Simulation summary

Within HSE06, Cd2HgZn3Te6 in P3m1 is found to have a heat of formation of -0.54 eV per atom.

Within BEEF-vdW, CaSrCs2Br6 in Fm-3m is found to have a heat of formation of -2.24 eV per atom.

Cu2ZnSnS4 in I-42m was studied in PBEsol, where its heat of formation equals -0.49 eV per atom. In experiments on Cu2ZnSnS4 (I-4), the formation enthalpy is -467.6 kJ/mol.

Pt3PdTe4 in C2/m was studied in r2SCAN, where its heat of formation equals -0.23 eV per atom.